Within DFT-HSE06, As2 Ba1 Cu4 (Cmmm) (using the BaCu$_4$P$_2$ cell parameters) (remark: without LO-TO splitting) is found to have a highest Γ-point phonon frequency of 267 1/cm.

N1 Pt1 Sr2 Zn1 (P4/mmm) was studied in DFT (LDA), where its formation enthalpy equals -0.65 eV atom⁻¹.

As2 In3 Sb1 (P31m) was studied in DFT-PBEsol, where its lowest zone-center optical phonon frequency (negative if imaginary) equals 33.85 1/cm, its average lattice thermal conductivity at room temperature equals 9.189 W/(m K), its phonon thermal conductivity κ$_{ph}$ in the plane normal to c at room temperature equals 9.069 W/(m K), its c-axis phonon thermal conductivity κ$_{ph}$ at room temperature equals 9.429 W/(m K) and its average κ$_L$ at room temperature (isotopically pure) equals 9.210 W/(m K).

Ge1 Na1 Sb1 (P6$_3$mc) (biaxially strained by +2% in the (0001) plane) was studied in DFT-HSE06, where its computed E$_g$ equals 0.25 eV.

F6 Sr1 V1 Zn1 (P312) was studied in DFT-HSE06, where its formation enthalpy equals -3.27 eV atom⁻¹.

Within DFT-r2SCAN, HfSi2O6 (Cm) is found to have a m$_h$* (harmonic average over directions) of 1.818 m_e.

Within DFT-PBEsol, Pb1 Sn1 Ti6 (Amm2) is found to have an incompressibility of 122 GPa.

ordered Mg$_{0.25}$Zn$_{0.75}$ZrRh (I4mm) (under uniaxial strain of -2.4% in the [001] direction, other dimensions fixed) was studied in MS0, where its mean density of states in a window of roughly ±0.4 eV centred on E$_F$ equals 0.608 states/eV per atom.

ordered Sc$_{0.5}$Al$_{0.5}$N (P3m1) was studied in DFT-PBEsol, where its lowest zone-center optical phonon frequency (negative if imaginary) equals 207.2 1/cm, its average lattice thermal conductivity at room temperature equals 69.16 W/(m K), its phonon thermal conductivity κ$_{ph}$ in the plane normal to c at room temperature equals 75.08 W/(m K), its c-axis phonon thermal conductivity κ$_{ph}$ at room temperature equals 57.30 W/(m K) and its average κ$_L$ at room temperature (isotopically pure) equals 69.19 W/(m K).

Ag1 Al1 Zr2 (P4/mmm) was studied in DFT (LDA), where its formation enthalpy equals -0.33 eV atom⁻¹.

Hf3 Se4 Te2 (P-3m1) was studied in rev-vdW-DF2 (remark: without LO-TO splitting), where its highest Γ-point phonon frequency equals 221 1/cm.

Within AM05, Mg5Zn2O7 (I4/mmm) is found to have an average electron effective mass of 0.30 m_e.

La1 Pt1 Sn1 (P-6m2) was studied in DFT (LDA), where its mean density of states in a window of roughly ±0.2 eV centred on E$_F$ equals 0.498 states/eV per atom and its ⟨v$_F$⟩ equals 4.467 10⁵ m/s.

BeZn3S4 (P-43m) was studied in PET-OMat-S (machine-learned potential), where its polycrystalline longitudinal elastic wave velocity v$_l$ equals 5.842 km/s, its polycrystalline shear wave velocity equals 3.258 km/s and its Debye temperature derived from elastic moduli equals 407.3 K.

Within DFT-PBEsol, Ca1 Cl1 O2 Sb1 (P2$_1$/m) is found to have a static dielectric constant ε$_0$ of 13.1.

Ga5P3As2 (R3m) was studied in DFT-PBEsol, where its average volume per atom equals 21.1 Å3/atom.

Within DFT-PBEsol, Mg4 P2 Rb1 Sb1 (P4/mmm) is found to have an average volume per atom of 26.4 Å3/atom.

Within DFT-HSE06, Ni3Au2Bi (P-6m2) is found to have a lowest zone-center optical phonon frequency (negative if imaginary) of 33.02 1/cm.

CuV2Te4 (C2/m) was studied in DFT-PBEsol, where its average volume per atom equals 22.1 Å3/atom.

CaAg5 (F-43m) was studied in DFT-PBEsol, where its formation enthalpy equals -0.16 eV atom⁻¹.

Li1 Pb1 Rh1 Zr1 (F-43m) was studied in DFT-r2SCAN, where its cell parameter a equals 6.524 angstrom, its density equals 9.765 g/cm3 and its average nearest-neighbor distance ⟨d$_{NN}$⟩ equals 2.825 angstrom.

C2HgN2S2 (C2/m) (at 2 GPa) was studied in optPBE-vdW, where its average volume per atom equals 18.6 Å3/atom. As measured, C2HgN2S2 (C2/m) at ambient pressure has a volume of 20.12 Å³/atom (diffraction).

Li2 O3 Sn1 (Cmmm) was studied in WC, where its G$_{Hill}$ equals 34.35 GPa, its E$_{Hill}$ equals 93.37 GPa, its ν (Hill average) equals 0.359, its polycrystalline longitudinal elastic wave velocity v$_l$ equals 5.805 km/s and its polycrystalline shear wave velocity equals 2.722 km/s.

Within DFT (LDA), ordered Ga$_{0.4}$Al$_{0.6}$As$_{0.6}$Sb$_{0.4}$ (Imm2) is found to have a m$_h$* (harmonic average over directions) of 0.125 m_e.

Rh2CuAl (P4/mmm) was studied in DFT-PBEsol (remark: doubtful: differences from other cells or methods may come from unequal k-meshes, smearings or other settings; without LO-TO splitting), where its highest Γ-point phonon frequency equals 317 1/cm.

NiAs-type PtSn was studied in DFT-PBEsol, where its average volume per atom equals 20.0 Å3/atom. When PtSn (P63/mmc) is measured, the volume is 19.78 Å³/atom (diffraction).

Within r²SCAN+D3(BJ), N1 O1 S2 (P-1) (at 2 GPa) is found to have a cell parameter a of 3.863 angstrom, a unit-cell parameter b of 7.540 angstrom, a length of lattice vector c of 9.979 angstrom, a density of 2.394 g/cm3, an average nearest-neighbor distance ⟨d$_{NN}$⟩ of 1.534 angstrom and a distance from oxygen to the closest atom in its first coordination shell of 1.467 angstrom.

Ba2 O6 Sn1 Ta1 (P4/mmm) (uniaxially strained by -0.75% along [110]) was studied in MACE-MPA-0 (machine-learned potential), where its strain energy E$_s$ equals 0.494 meV per atom and its tension-positive uniaxial stress equals -1.407 GPa.

In2Ga2Al3P7 (R3m) was studied in DFT-PBEsol, where its lowest zone-center optical phonon frequency (negative if imaginary) equals 38.88 1/cm.

Within DFT-HSE06, C1 Sc1 Y2 Zn1 (P4/mmm) is found to have a formation enthalpy of -0.44 eV atom⁻¹.

Within DFT-HSE06, RbKMg2Sb2 (P4mm) is found to have a computed E$_g$ of 1.76 eV.

Within DFT-r2SCAN, Ag1 Hf1 Pt1 Zn1 (I-4m2) is found to have an average volume per atom of 16.7 Å3/atom.